Calculated properties

In<sub>4</sub>Cu<sub>2</sub>SbPSe<sub>4</sub> [C222] was studied in HSE06, where its calculated smallest direct gap equals 0.457 eV. Within HSE06, ordered Mg<sub>0.5</sub>Cd<sub>0.5</sub>Se [P-4m2] (+0.75% biaxial strain in the (100) plane) is found to have a calculated smallest direct gap of 2.293 eV. SrLa2SnO6 [R-3] was studied in MGGAC, where its calculated smallest direct gap equals 5.255 eV. Within M06-HF, wurtzite BP (-3% biaxial strain in the (0001) plane, other dimensions held) is found to have a calculated smallest direct gap of 7.591 eV. In experiments on BP (F-43m), the smallest direct gap is 4.25 eV (film, photo- and electroreflectance). Within rVV10, Bi<sub>4</sub>Se<sub>4</sub>Br<sub>3</sub>Cl [Cm] is found to have a calculated smallest direct gap of 1.114 eV. Within HSE06, Na2ThAs2 [P-3m1] (on the lattice of Na2ThP2) is found to have a calculated smallest direct gap of 2.095 eV. ScAgCr2O8 [I-4m2] (at 5 GPa) was studied in M06, where its calculated smallest direct gap equals 2.587 eV. ZnSc<sub>2</sub>GeO<sub>6</sub> [R3] was studied in HSE06, where its calculated smallest direct gap equals 5.328 eV. the strontium yttrium bismuth oxide Sr<sub>2</sub>YBiO<sub>6</sub> [C2/m] was studied in HSE06, where its calculated smallest direct gap equals 3.761 eV. Within LDA, the thallium titanium bromide Tl<sub>2</sub>TiBr<sub>6</sub> [C2/m] is found to have a calculated smallest direct gap of 1.411 eV. Hg<sub>2</sub>AuBSe<sub>4</sub> [I-4] was studied in HSE06, where its calculated smallest direct gap equals 0.161 eV. the aluminum nitride AlN [F-43m] (+1.5% uniaxial strain along [111]) was studied in WC, where its calculated smallest direct gap equals 3.989 eV. When AlN (F-43m) is measured, the smallest direct gap is 5.93 eV (film, spectroscopic ellipsometry). ZrS3 [P21/m] (+0.75% uniaxial strain along [100]) was studied in LC-ωPBE, where its calculated smallest direct gap equals 6.928 eV. In experiments on unstrained ZrS3 (ZrSe3 type, P21/m), the smallest direct gap is 2.57 eV (single crystal, E perpendicular to b, optical absorption). Within evGW0@PBEsol, perovskite ScLaO<sub>3</sub> (+1.6% biaxial strain in the (001) plane) is found to have a calculated smallest direct gap of 7.108 eV. When unstrained ScLaO3 (Pnma) is measured, the band gap is 6.0 eV (onset of optical conductivity). AlInGa2S4Se2 [P1] (+2.4% uniaxial strain along [010]) was studied in optB86b-vdW, where its calculated smallest direct gap equals 0.790 eV. Within B3LYP, CTe<sub>2</sub> [Pa-3] (at 3 GPa) is found to have a calculated smallest direct gap of 1.766 eV. Cd3Mg2STe4 [Imm2] was studied in r²SCAN, where its calculated smallest direct gap equals 1.636 eV. Within DD-RSH-CAM, AuRbSeTe<sub>2</sub> [C2/c] is found to have a calculated smallest direct gap of 1.386 eV. Within CAM-B3LYP, LuLiC<sub>2</sub>O<sub>6</sub> [R-3] (+2.4% uniaxial strain along [0001]) is found to have a calculated smallest direct gap of 10.49 eV. Within CAM-B3LYP, the potassium indium oxide KInO<sub>2</sub> [R-3m] is found to have a calculated smallest direct gap of 6.862 eV. chalcopyrite InLiTe<sub>2</sub> [I-42d] (+2.4% biaxial strain in the (110) plane, other dimensions held) was studied in B1WC, where its calculated smallest direct gap equals 2.133 eV. Experiment gives unstrained InLiTe2 (chalcopyrite, I-42d) a band gap of 1.46 eV. the sodium silver gold fluoride Na<sub>3</sub>Ag<sub>2</sub>AuF<sub>6</sub> [C2/m] (+1.6% biaxial strain in the (001) plane) was studied in r2SCANh, where its calculated smallest direct gap equals 3.266 eV. Within DD-RSH-CAM, Ga<sub>2</sub>SiS [I-42d] (+1% uniaxial strain along [100]) is found to have a calculated smallest direct gap of 2.201 eV. Within GW (G0W0@HSE06), SiO2 [P6322] (+2.25% shear strain between [11-20] and [1-100]) is found to have a calculated smallest direct gap of 9.278 eV. Measurements on unstrained SiO2 (P42/mnm) find an optical gap of 8.75 eV (single crystal, 290 K, optical absorption threshold).